Simulation summary

* Cs3Au3Bi2 (P21/m), (10-1) surface: r²SCAN ionization potential 2.37 eV
* ZnGaMoO4 (R3m): r²SCAN+U formation energy -1.96 eV atom⁻¹
* CrNiSi2 (P-3m1): r²SCAN density 5.85 g/cm3, E_hull (compound itself excluded from the hull) 199 meV/atom, cohesive energy per atom 4.55 eV atom⁻¹, N(E_F) 0.27 per eV per atom
* MnGa (P21): r²SCAN largest local moment 3.52 μ_B, abs((N_↑ − N_↓)/(N_↑ + N_↓)) at E_F 0.00 %
* hexagonal Mn2P: r²SCAN mean atomic volume 12.4 Å³ per atom; vs experiment: volume = 12.26 Å³/atom (diffraction)
* MoAsO4 (Cc): r²SCAN+DMFT on the frontier bands at 600 K, paramagnetic long-lived local moment from DMFT on the frontier bands 0.90 μ_B
* Zn2AuInO4 (R-3m), (10-14)-oriented surface: r²SCAN γ_surf 1.01 J m-2
* MgB3N3Se (P-1): HSE calculated VBM–CBM gap 3.94 eV
* Ti2SeS2 (P21/m): r²SCAN+rVV10 density 4.33 g/cm3, E_hull (compound itself excluded from the hull) 17 meV/atom, cohesive energy per atom 5.29 eV atom⁻¹, N(E_F) 0.21 per eV per atom
* Ga2WN4 (P3m1): r²SCAN magnetic moment 0.00 μB per atom
* CrSnSeO4 (P-1): r²SCAN+U+rVV10 mean atomic volume 13.7 Å³ per atom
* Ti4Fe3Rh4Sn4 (P-43m), double counting: fixed, bands: r2scan, kelvin: 600: r²SCAN+DMFT at 600 K with a fixed double counting proportion of states on the magnetic ions at the poorer edge of the DMFT band gap, defined as 0 if the gap is absent or set by a broad band 0.00 %